Computed values

[DFT (PBEsol)] W2Cr5 (C2/m), (110) surface, 4.0 Å film (remark: doubtful): workfunction = 4.49 eV
[PET-OMAD-S (machine-learned potential)] WMoSi4 (Cmme): bulk modulus B_0 = 209 GPa
[DFT (r2SCAN)] rutile manganese(II) fluoride, neutral vacant fluorine site (Va_F), 24-atom host supercell: net spin magnetization integrated over the cell = 1 μ_B, max. atomic spin moment m_s = 4.272 μ_B
[DFT (r2SCAN)] copper aluminate spinel: max. atomic spin moment m_s = 0.667 μ_B
[optB86b-vdW] Al2TeSe (R3m), neutral Li interstitial, 28-atom cell, from the pure elements (remark: doubtful: it includes the strain energy of another functional's geometry): defect formation energy = -0.21 eV
[DFT (PBE)] LiAg₂In₂ (R-3m): electronic DOS in a window of about ±0.4 eV centered on the Fermi energy = 0.268 states/eV per atom
[DFT (PBEsol)] HfSnS4 (Imma), (110) surface, 7.7 Å film: valence band maximum below the vacuum level = 6.18 eV
[DFT (r2SCAN)] ordered Cd₀.₅Zn₀.₅O (P3m1): lattice parameter a = 3.395 Å, unit cell dimension c = 22.55 Å
[SevenNet-0+D3(BJ) (machine-learned potential)] In2Ga2SSe3 (P3m1), neutral Se vacancy (site 1 of 3), under +1% of biaxial strain in the (0001) plane (on the ordered crystal's own axes), 32-atom cell, from the pure elements: defect formation energy = 1.85 eV
[PBEsol+D3(BJ)] bismuth telluride (R-3m), sheet, 1 ML: valence band maximum below the vacuum level = 5.24 eV [lab value: Bi2Te3 (R-3m): ionisation energy 5.3 eV (photoemission threshold)]
[DFT (r2SCAN)] B31 nickel monosilicide, (001) slab, t_film = 8.4 Å: workfunction = 4.57 eV [lab value: NiSi (Pnma): work function 4.82 eV]
[DFT (PBEsol)] NbReSi₄ (C2/m), (100) slab, t_film = 15.9 Å: electronic DOS in a window of about ±0.2 eV centered on the Fermi energy = 0.390 states/eV per atom
[DFT (PBE)] r-TiAl₂, neutral carbon at an interstitial site (Cᵢ), 24-atom host supercell: electronic DOS in a window of about ±0.4 eV centered on the Fermi energy = 0.463 states/eV per atom
[LDA (VWN)] Au₂Cu (P-3m1), (0001) slab, t_film = 6.6 Å (remark: doubtful: it includes the strain energy of another functional's geometry): surface formation energy = 0.97 J/m^2
[SevenNet-l3i5 (machine-learned potential)] ordered ZnTe₀.₇₅S₀.₂₅ (P-43m): volume = 27.1 Å3/atom
[rSCAN] C15 ZrFe₂: electronic DOS in a window of about ±0.4 eV centered on the Fermi energy = 0.555 states/eV per atom, spin polarization around the Fermi energy = -6.78 %, max. atomic spin moment m_s = 2.231 μ_B [lab value: ordered moment 2.11 μB (for Fe, leaving out a diffuse negative magnetisation, at 4.2 K, by polarised neutron diffraction, on a single crystal)]
[DFT (PBEsol)] clinopyroxene magnesium metagermanate (C2/c), (001) slab, t_film = 5.1 Å: average nearest-neighbour interatomic distance = 1.786 Å, slab thickness between the outermost nuclei = 4.406 Å, minimum atomic pair distance r_min = 1.681 Å
[DFT (PBE)] AgCu2Sn (Pmn21), (100) surface, 4.4 Å film: workfunction = 4.47 eV
[DFT (PBE)] TiRh (P-6m2): electronic DOS in a window of about ±0.2 eV centered on the Fermi energy = 1.454 states/eV per atom, average Fermi velocity = 2.672 10⁵ m/s
[DFT (LDA)] diyttrium carbide, (11-20) film, thickness ≈ 7 Å: electronic DOS in a window of about ±0.2 eV centered on the Fermi energy = 0.930 states/eV per atom
[PET-MAD-S 1.6+D3(BJ) (machine-learned potential)] ordered In₀.₅Al₀.₅N (P3m1), (11-20) slab, t_film = 9.9 Å: surface formation energy = 1.73 J/m^2
[DFT (r2SCAN)] potassium hexafluorogermanate (P-3), neutral vacant potassium site (Va_K), 27-atom host supercell: net spin magnetization integrated over the cell = 1 μ_B, max. atomic spin moment m_s = 0.077 μ_B
[DFT (LDA)] carbon (R-3m), sheet, 4-layer (remark: without LO-TO splitting): highest Γ-point phonon frequency = 1621 cm^-1
[vdW-DF2] titanium carbide, (001) film, thickness ≈ 11 Å: workfunction = 4.66 eV
[PBE+D3(BJ)] ZrSnS4 (P2/m): volume = 22.3 Å3/atom
[MACE-MPA-0 (machine-learned potential)] ordered Sn₀.₂Si₀.₈C (I-4m2), neutral vacant carbon site (Va_C) (site 1 of 3), 50-atom supercell, referenced to the pure elements: defect formation energy = 3.34 eV
[DFT (PBEsol)] aluminum antimonide (F-43m), (110) slab, t_film = 17.6 Å: calculated minimum vertical band gap = 1.226 eV [lab value: bulk AlSb (zincblende, F-43m): smallest direct gap 2.3 eV (0 K, at zone centre)]
[PBE+D3(BJ)] FeTaS₄ (P-6m2), neutral vacant sulfur site (Va_S) (next to 3 Ta), 24-atom supercell, referenced to the pure elements: defect formation energy = 3.19 eV
[PBE+D3(BJ)] TiPBr (Pmmn) (remark: doubtful: the average over energy may be far from the value at the Fermi level itself, and can even change the other way): electronic DOS in a window of about ±0.4 eV centered on the Fermi energy = 0.263 states/eV per atom
[DFT (r2SCAN)] MgCd₂SeTe₂ (P3m1), bismuth dopant on a selenium site (Bi_Se), 1 of 4 replaced: net spin magnetization integrated over the cell = 1 μ_B, max. atomic spin moment m_s = 0.309 μ_B
[DFT (PBE)] WTiN2 (P-3m1), (10-10) surface, 7.3 Å film: workfunction = 4.33 eV
[DFT (PBE)] rhombohedral BiAlO3 (R3c), (11-20) surface, 10.8 Å film: electron affinity (EA) = 3.31 eV